DFT results

crystal & space group & system & experiment & method & atomic volume [Å³ per atom] \\
\hline
YPbPS & P4/mmm & -4.5% biaxial strain in the (001) plane & - & r2SCAN+rVV10 & 22.4 \\
Ni3O2 & R-3m & - & - & PET-MAD-S 1.6 (machine-learned potential) & 10.8 \\
Ba$_{2}$ZrSnO$_{6}$ & P4/mmm & - & - & rigid-ion Morse (force field) & 14.4 \\
TaNb$_{4}$CN$_{4}$ & Amm2 & under an applied pressure of 8 GPa & - & DFT-PBE & 10.8 \\
cubic strontium titanium trioxide & - & under biaxial strain of +2.4% in the (110) plane & unstrained SrTiO3 (Pm-3m): volume 11.91 Å³/atom (diffraction) & RPBE & 12.9 \\
HfNb$_{3}$O$_{8}$ & Pmmm & under biaxial strain of +0.8% in the (001) plane & - & DFT-PBEsol & 12.0 \\
ordered CoGe$_{0.5}$Si$_{0.5}$ & P4/mmm & under an applied pressure of 8 GPa & - & DFT-PBE & 11.2 \\
ScInYGaN$_{4}$ & P2/m & [100] axis strained uniaxially by +1.6% & - & DFT-PBEsol & 12.2 \\
Sr$_{2}$TiNbO$_{6}$ & P4/mmm & - & - & DFT (r2SCAN) & 12.6 \\
SnTiN$_{2}$ & R-3m & - & - & DFT (LDA) & 11.8 \\
Na$_{3}$Hg & Fm-3m & under an applied pressure of 6 GPa & - & PET-OMat-S (machine-learned potential) & 22.2 \\
Pt$_{6}$ZnSn & P4/mmm & [001] axis strained uniaxially by +1.2% & - & DFT-PBEsol & 15.4 \\
Si$_{7}$C & P-43m & [001] axis strained uniaxially by +1% & - & GFN1-xTB (tight binding) & 19.0 \\
nickel monoaluminide (NiAl) & R-3m & - & NiAl (Pm-3m): volume 11.96 Å³/atom (diffraction) & EAM (force field) & 12.2 \\
HfSn$_{3}$O$_{6}$ & P4/mmm & under an applied pressure of 4 GPa & - & DFT-PBEsol & 13.3 \\
AuIn & P4/mmm & +2% uniaxial strain along [001] & - & revPBE+D3(BJ) & 20.0 \\